Simulation summary

crystal  space group  case  observed  method  remark  result
Mg5Ni2Si4  C2/m  (100) surface  -  PET-MAD (on structures that it relaxed, not DFT)  -  MLIP activation barrier Ea for H2 dissociation from the gas phase at MLIP-optimized geometries 0.28 eV
AuThNTe  No. 129  -  -  r²SCAN+rVV10  -  formation energy ΔEcp relative to the most competing phases 98 meV/atom
RaPd3  No. 166  point defect H_i  -  DFT (r2SCAN)  -  Eb of one added H atom 0.60 eV; lattice volume expansion due to a single hydrogen interstitial 5.2 Å3; net cell magnetic moment change ΔM for one added H atom -0.69 Bohr magnetons
ThAuAs (001) surface  No. 62  -  -  r²SCAN+rVV10  -  surface energy 1.0 J m⁻²
BaBiO2I  No. 63  -  -  hybrid DFT (HSE06)  -  calculated minimum direct band gap 4.28 eV
Sr2Ta2O7  No. 63  -  -  DFT (r2SCAN)  -  magnetization M 0.0 μB per atom
La2Ni2I  No. 194  -  -  r²SCAN+rVV10, with faces that a learned potential relaxed and DFT didn't  -  E_f (5 nm NP, from slabs relaxed by MLIP, not DFT) -0.591 eV per atom
wurtzite AlAs  No. 186  -  AlAs (F-43m): volume = 22.67 Å³/atom (diffraction)  HSE06+D3  -  atomic volume 22 Å^3/atom
La2Ru (310) surface  No. 140  -  -  DFT (PBE)  -  workfunction 2.6 eV
GaSb, doped with 10^20.02 cm⁻³ Zn, grown at 700 °C with anion share 0.65 and 10^−1 bar of hydrogen, annealed at 400 °C  -  -  -  VASP (PBEsol with hybrid band edges)  in holes, at the solubility limit  base-10 logarithm of the doping limit per cm³ 20.38
Re2Al  I4/mmm  (105) surface  -  DFT (PBE)  -  surface energy 2.9 J m⁻²
LuTa8Ru  No. 129  -  -  DFT (r2SCAN)  -  atomic volume 18 Å^3/atom
Hg2CrO5  P-1  -  -  r²SCAN+U  -  density ρ 7.23 g/cm^3
WMo3Se8  No. 194  -  -  r²SCAN+rVV10  -  formation enthalpy -0.7 eV per atom
body-centered tetragonal In  -  -  -  DFT (PBE)  -  formation enthalpy 0.0 eV per atom
ReGa2Ge  No. 102  -  -  DFT (r2SCAN)  -  density ρ 9.08 g/cm^3; formation energy ΔEcp relative to the most competing phases 14 meV/atom; cohesive energy per atom 4.37 eV per atom
Cs2Ag2ZrTe4  No. 21  -  volume = 35.74 Å³/atom (diffraction)  r²SCAN+rVV10  -  atomic volume 36 Å^3/atom
Ac2ThNi4  No. 191  -  -  DFT (r2SCAN)  -  atomic volume 25 Å^3/atom
CuScO2:Zn ([Zn] = 10^17.6 cm⁻³, growth temperature 1100 °C, anion share 1, Cu share 1)  -  -  -  VASP (PBEsol with hybrid band edges)  -  EA − EV 0.256 eV
Li2Ce4N4S3 (0001) surface  No. 166  -  -  r²SCAN+rVV10  -  IP 4.0 eV
LiZnAlF6  No. 113  -  -  DFT (r2SCAN)  -  density ρ 3.84 g/cm^3; formation energy ΔEcp relative to the most competing phases 30 meV/atom; cohesive energy per atom 4.59 eV per atom
BaPaIr2  No. 59  -  -  DFT (r2SCAN)  -  density ρ 12.13 g/cm^3; formation energy ΔEcp relative to the most competing phases 62 meV/atom; cohesive energy per atom 6.31 eV per atom; total density of states (TDOS) at EF 0.88 per eV per atom
K2BeO2  No. 14  -  -  DFT (r2SCAN)  -  magnetization M 0.0 μB per atom
BaPt  No. 194  -  volume = 30.01 Å³/atom (293 K, diffraction)  DFT (r2SCAN)  -  atomic volume 30 Å^3/atom